Within DFT (PBEsol), AuRu₂Y₃ (space group P4/mmm) (+1.5% uniaxial strain along [100]) is found to have a volume of 20.1 Å³/atom. Within SevenNet-l3i5 (machine-learned potential), LaNRh₂Si₂ (space group I4/mmm) is found to have a formation energy of -1.09 eV/atom. Ge₅Si₃ (space group Cm) was studied in DFT (r2SCAN), where its calculated band gap equals 0.74 eV. KNaP₂Zn₂ (space group P3̄m1) was studied in SOGGA, where its hole mass (harmonic mean over directions) equals 0.203 m_e, its shear modulus (Hill average) equals 30.92 GPa, its Young's modulus (Hill average) equals 75.15 GPa, its elastic constant C11 equals 142.4 GPa and its elastic constant C12 equals 42.82 GPa. Cl₆FH₂La₃ (space group Cm) was studied in r²SCAN+rVV10, where its volume equals 23.1 Å³/atom. Within rev-vdW-DF2, LiMoTiZr (space group F4̄3m) is found to have a density of states within about 0.2 eV of the Fermi level of 0.731 states/eV per atom and a mean Fermi velocity of 3.832 10⁵ m/s. ScIn2AlN4 (space group Cmmm) (at 4.5 GPa) was studied in hybrid DFT (HSE06), where its volume equals 11.0 Å³/atom. AlIrRhZn (space group F4̄3m) was studied in DFT (r2SCAN), where its lattice constant a equals 5.975 Å, its density equals 12.07 g/cm³, its mean distance to the nearest neighbour equals 2.587 Å, its shortest distance from Al to its first shell of neighbours equals 2.587 Å and its longest distance from Al to its first shell of neighbours equals 2.587 Å. Within PBEsol+DMFT, Co₅Ga (space group Cmmm) is found to have a largest lasting moment of a d shell in the paramagnet of 0.636 μB, a largest instantaneous moment of a d shell of 1.559 μB and a mass enhancement of the quasiparticles of 2.058. delafossite cuprous ferrite (space group R3̄m) was studied in BEEF-vdW (remark: without LO-TO splitting), where its highest zone-center phonon frequency equals 626 cm-1. Experimentally, it has a highest zone-centre phonon of 692 cm⁻¹ (delafossite 3R rhombohedral, single crystal, 300 K, polarized micro-Raman). Within DFT (PBEsol), AsAuBa₂ (space group R3̄m) (remark: doubtful) is found to have a hole mass (harmonic mean over directions) of 0.701 m_e. AuCaPSr (space group F4̄3m) was studied in MACE-MPA-0 (machine-learned potential) (remark: without LO-TO splitting), where its highest zone-center phonon frequency equals 145 cm-1. α-tin selenide (+4.5% shear strain between [010] and [100]) was studied in r²SCAN+rVV10, where its energy relative to the unstrained cell equals 2.925 meV/atom and its shear stress equals 0.759 GPa. Rh4TiAl5 (space group P4/mmm) was studied in rev-vdW-DF2, where its density of states within about 0.2 eV of the Fermi level equals 0.338 states/eV per atom. Within DFT (PBEsol), Hf3Ru2Pt (space group P4/mmm) is found to have a formation energy of -0.80 eV/atom. Al₃CoTa₂ (space group R3̄m) (at 7.5 GPa) was studied in DFT (r2SCAN), where its phonon-limited resistivity at 300 K equals 34.4 μΩ cm.